Compound  Symmetry  Functional  Result  measured
tetragonal Pb4Ga4GeS12  P-42_1c, #114  LAK  formation energy from the elements -0.8 eV atom⁻¹  -
phenacite-type Li2MoO4  -  r²SCANh  calculated band gap 5.8 eV  -
orthorhombic AgIO3  Pca2_1, #29  r²SCAN0  calculated E_g (direct) 5.17 eV  band gap = 3.4 eV (approximate value)
beta-SrCN2  R-3m  rVV10  unit-cell edge length a 3.963 angstrom; unit-cell edge length c 15.218 angstrom  a = 3.973, c = 15.028 Å (293 K, diffraction)
orthorhombic CsGeB3O7  Pna2_1, #33  BLYP  unit-cell edge length a 9.789 angstrom; lattice parameter b 10.604 angstrom; unit-cell edge length c 7.149 angstrom  a = 9.542, b = 9.823, c = 7.009 Å (293 K, diffraction, on the paper's own axes)
B3 AlAs  -  revPBE  ε_∞ 9.42  electronic permittivity = 8.16 (300 K)
diamond cubic Si  Fd-3m, #227  LAK  longitudinal sound speed 9.29 km/s; v_T 5.73 km/s; Debye temperature 687 K  longitudinal speed of sound = 9.2 km/s, transverse speed of sound = 5.84 km/s (approximate), Debye temperature = 640 K (bulk value)
Cs2SO4  Pnma  HSEsol  unit-cell edge length a 8.199 angstrom; lattice parameter b 6.188 angstrom; unit-cell edge length c 10.861 angstrom  a = 6.26 Å (oP28, on the paper's own axes)